Within r2SCAN+rVV10, LiAgV2O4F4 (P2/c) is found to have an atomic volume of 11 Å³/atom. Experimentally, it has a volume of 11.51 Å³/atom (100 K, diffraction). InSb3Te6 (R-3m) was studied in r2SCAN+rVV10, where its atomic volume equals 32 Å³/atom. A (001)-oriented surface of La5Sn4 (Pnma) was studied in r2SCAN (remark: perhaps lowered by a distortion), where its surface energy γ equals 0.8 J m⁻². Sb5Se8 (F-43m) was studied in r2SCAN, where its K_0 equals 30 GPa. Cu2HgSnSe2S2 (C2) was studied in r2SCAN, where its atomic volume equals 23 Å³/atom. A (130)-oriented surface of SmCrGeO5 (Pbam) was studied in r2SCAN+U, where its surface energy γ equals 1.6 J m⁻². InSnSb (P3m1) was studied in r2SCAN+rVV10, where its net magnetization equals 0.0 μB/atom. CuNi8Rh15O32 (Cm) was studied in r2SCAN+U, where its atomic volume equals 11 Å³/atom. Within r2SCAN+rVV10, NiRhSb6 (C2/m) is found to have a heat of formation of -0.3 eV atom⁻¹. Within r2SCAN, SrTh3N4 (P63/mmc) (nonmagnetic calculation) is found to have a calculated energy gap of 0.0 eV. Within r2SCAN, Ta5B6 (Cmmm) is found to have a calculated density of 13.76 g cm⁻³, an energy relative to the most stable decomposition products of -1 meV per atom, a crystal binding energy relative to isolated atoms of 7.84 eV atom⁻¹ and a density of states at the Fermi level of 0.23 per eV per atom. Within the study of a defect (r2SCAN, against HSE06's band edges), the point defect Cu(In) in In4Sn3O12 (P-1) is found to have a defect formation energy at mid-gap under the most favorable growth conditions of 1.49 eV. Y3Pt (Pnma) was studied in r2SCAN, where its atomic volume equals 28 Å³/atom. Within a learned potential, on slabs that it relaxed and DFT didn't, Sc5Hf5Ge6 (Amm2) is found to have a mean surface energy γ of the equilibrium morphology (slabs relaxed by ML force field, not by DFT) of 1.90 J m⁻², an area fraction of the dominant facet family in the Wulff shape (MLIP-relaxed slabs, no DFT relaxation) of 20 %, a Wulff shape flatness (MLIP-relaxed slabs, no DFT relaxation) of 1.099, an equilibrium crystal shape (ECS) elongation from MLFF-relaxed slabs without DFT relaxation of 1 and a sphericity of the equilibrium crystal shape from slabs relaxed with a machine-learning potential rather than DFT of 0.97. Within r2SCAN, a (100)-oriented surface of BaBiO3 (Pm-3m) is found to have a surface energy γ of 0.7 J m⁻². SrCu2Ga3 (P6/mmm) was studied in r2SCAN+rVV10, where its calculated density equals 6.79 g cm⁻³, its energy relative to the most stable decomposition products equals 40 meV per atom, its crystal binding energy relative to isolated atoms equals 3.55 eV atom⁻¹ and its density of states at the Fermi level equals 0.26 per eV per atom. Within DD-r2SCANH with spin-orbit coupling, BiGa2S4 (P4/nnc) is found to have a difference between the lowest direct and fundamental band gaps (E_dir − E_g) in DD-r2SCANH of 0.24 eV. CaLaN4 (C2) was studied in r2SCAN+rVV10, where its K_0 equals 90 GPa. Within r2SCAN+rVV10, SrLaTa2O3N3 (P1) is found to have a K_0 of 181 GPa. Within PBEsol, Zr15VSi16 (Cm) is found to have a K_0 of 153 GPa. GeSi2O6 (C2/c) was studied in HSE06, where its calculated E_g^dir equals 6.82 eV. ordered ZnSe0.25S0.75 (R3m) was studied in the study of doping limits (r2SCAN, against HSE06's band edges), where its n-type Fermi-level pinning position below the conduction band edge equals 0.06 eV and its E_F − E_V at the p-type doping limit equals -0.56 eV. Ag2HgSnSe2S2 (C2) was studied in r2SCAN+rVV10, where its calculated density equals 6.09 g cm⁻³, its energy relative to the most stable decomposition products equals 28 meV per atom and its crystal binding energy relative to isolated atoms equals 3.02 eV atom⁻¹. Within r2SCAN, ordered Cd0.8Zn0.2S (P63mc) is found to have a calculated density of 4.64 g cm⁻³, an energy relative to the most stable decomposition products of 23 meV per atom and a crystal binding energy relative to isolated atoms of 2.86 eV atom⁻¹. Within HSE06, K3BiAs6Se12 (P-3) is found to have a calculated E_g^dir of 2.08 eV. The point defect V(Ir) (q = 0) in MoIr2 (Pnma) (Ir-rich limit) was studied in r2SCAN, where its formation energy E_f equals 2.9 eV. The (100) surface of orthorhombic GeS (Pnma) was studied in r2SCAN+D4, where its surface energy γ equals 0.2 J m⁻². Within r2SCAN+rVV10, Cu3SI (P21) is found to have a modulus of elasticity in shear of 15 GPa and a Young's modulus E of 39 GPa. Within r2SCAN, a (112)-oriented surface of Pt6ZnIn (P4/mmm) is found to have an E_vac − E_F of 5.0 eV. Within r2SCAN, LaAu2In4 (Pnma) is found to have a heat of formation of -0.6 eV atom⁻¹. Within r2SCAN, a (11-20)-oriented surface of LuZnGaO4 (R3m) is found to have a surface energy γ of 1.2 J m⁻². CsPdTe (C2/m) was studied in r2SCAN, where its heat of formation equals -0.8 eV atom⁻¹.